How well do first-principles methods describe LiEu4(CN2)3I3 (P63/mmc)?

### Volume
| source | value | notes |
|---|---|---|
| r2SCAN meta-GGA | 19.73 Å³/atom | calculated |
| expt. | 19.74 Å³/atom | 293 K, diffraction |